DFT results

Crystal, Symmetry, Case, experiment, Theory, Remark, Result
NTi, -, "neutral missing N atom, in the titanium-rich limit, using a cell of 32 atoms", -, PBE+rVV10L, doubtful: it includes the strain energy of another functional's geometry, ΔEf -0.89 eV
NbSi4Ti, Amm2, -, -, MACE-MPA-0 (machine-learned potential), -, lowest zone-center optical phonon frequency (negative if imaginary) 123.9 cm^-1
2H-S2W, P6_3/mmc, "neutral W self-interstitial, in the sulfur-rich limit, using a cell of 24 atoms", -, DFT-LDA, doubtful: it includes the strain energy of another functional's geometry, ΔEf 6.33 eV
Al6As5Sb, P31m, -, -, GGA-PBEsol, -, ΔHf -0.37 eV/atom
MoO9W2, P-3m1, -, -, GGA-PBEsol, -, a 5.377 Å; unit-cell parameter c 6.585 Å; crystal density 6.119 g/cm³; avg. NN distance rNN 1.899 Å; mean nearest-neighbour (NN) distance of tungsten for a coordination number of 6 1.904 Å
Al2In4PSb5, P3m1, "neutral antisite Al on the In sublattice (site 1 of 4), 36-atom supercell, elemental reference states", -, MACE-MPA-0 (machine-learned potential), -, ΔEf -0.28 eV
HfN3TiZr, Imm2, "(0 1 0) face, 4.4 Å thick", -, GGA-PBE, doubtful, "near-Fermi-level density of states (DOS, window half-width ≈ 0.2 eV) 0.461 states/eV per atom"
Ag3Li, I4/mmm, -, -, DFT-LDA, -, a 3.933 Å; unit-cell parameter c 7.930 Å; crystal density 8.949 g/cm³; avg. NN distance rNN 2.781 Å; minimum interatomic distance 2.781 Å
ordered In0.75Ga0.25P, Cm, "(0 1 0) face, 4.1 Å thick", -, HSE06@PBE, -, ionization potential (IP) 6.05 eV
BiSb7Te12, R3m, "sheet, 1 layer", -, PBE+D3(BJ), -, conduction band minimum below the vacuum level 4.15 eV
Mo2NbSi12TaTi2, C2, -, -, GGA-PBE, -, "near-Fermi-level density of states (DOS, window half-width ≈ 0.4 eV) 0.326 states/eV per atom"
rutile GeO2, P42/mnm, -, "a = 4.396 Å (298 K, X-ray powder diffraction)", GGA-PBEsol, -, a 4.426 Å; unit-cell parameter c 2.886 Å
AlAs3GaIn2Sb, Pmm2, "Pb atom occupying an In lattice site, 1/8 substitution", -, GGA-PBEsol, -, computed gap between the highest occupied and lowest unoccupied levels 0.000 eV
ClGaTe, Pnnm, "nanosheet, 2-layer-thick film", -, r2SCAN+D3(BJ)-ATM, -, energy of cleavage 0.21 J m⁻²
CrPS4, C2/m, "nanosheet, 2-layer-thick film", -, rev-vdW-DF2, -, ionization potential (IP) 5.84 eV
CoMnNi2, Pmmm, "(1 1 0) face, 8.3 Å thick", -, GGA-PBE, -, computed energy band gap 0.00 eV
MoN, P6_3/mmc, "(10-10) face, 9.8 Å thick", "bulk MoN (hexagonal, ordered, P63mc): band gap = 0 eV (a metal, no gap)", GGA-PBEsol, -, computed energy band gap 0.00 eV
Hf7O16Sr2, R-3, "Nb atom occupying a Hf lattice site (6-fold site), 1/7 substitution", -, GGA-PBE, doubtful, total magnetic moment per cell 0.997 μ_B; max. atomic spin moment ms 0.663 μ_B
chalcopyrite LiInTe2, I-42d, "neutral Te-on-In antisite, 32-atom cell", -, HSE06 hybrid DFT, doubtful, total magnetic moment per cell 1 μ_B; max. atomic spin moment ms 0.335 μ_B
half-Heusler ScAuSn, F-43m, "(110) surface, 6.8 Å film", -, vdW-DF-C09, -, computed energy band gap 0.00 eV
Si2TiV, Immm, "(1 0 0) face, 5.1 Å thick", -, RPBE, -, computed energy band gap 0.00 eV
PtCoO2, R-3m, "neutral Co vacancy, 28-atom cell, from the pure elements", -, GGA-PBEsol, doubtful, ΔEf 2.47 eV
InGa2AlP4, Amm2, -, -, PET-MAD-S 1.6 (machine-learned potential), -, V/N 21.6 A^3/atom
ordered Zr0.5Ti0.5O2, Pmma, "(1 0 0) face, 3.9 Å thick", -, GGA-PBE, -, ionization potential (IP) 6.94 eV
ordered Hf0.5Zr0.5O2, P-4m2, "neutral missing O atom (next to 2 Zr), 24-atom supercell, elemental reference states", -, MACE-MPA-0 (machine-learned potential), -, ΔEf 5.68 eV
CdGeO6SiZn, R3, "Ga atom occupying a Si lattice site, 1/4 substitution", -, PBE+D3, -, total magnetic moment per cell 0.996 μ_B; max. atomic spin moment ms 0.098 μ_B
B2Mo3, P4/mbm, "(1 0 0) face, 6.0 Å thick", -, r2SCAN meta-GGA, -, "near-Fermi-level density of states (DOS, window half-width ≈ 0.2 eV) 0.434 states/eV per atom"
MoNb, Pm-3m, "(1 1 0) face, 6.8 Å thick", -, PET-OMat-S (machine-learned potential), -, surface energy per unit area 2.56 J m⁻²
tetragonal HfO2, -, "(1 0 0) face, 9.0 Å thick", -, GGA-PBE, -, ionization potential (IP) 5.02 eV
MgS, P6_3mc, "(10-10) face, 3.4 Å thick", -, HSE06@PBE, -, ionization potential (IP) 6.90 eV
AlGa3N2P2, Cm, "(0 1 0) face, 5.3 Å thick", -, r2SCAN meta-GGA, -, conduction band minimum below the vacuum level 4.32 eV
Al2AsIn2P3, Cm, -, -, GFN1-xTB (tight binding), -, V/N 24.0 A^3/atom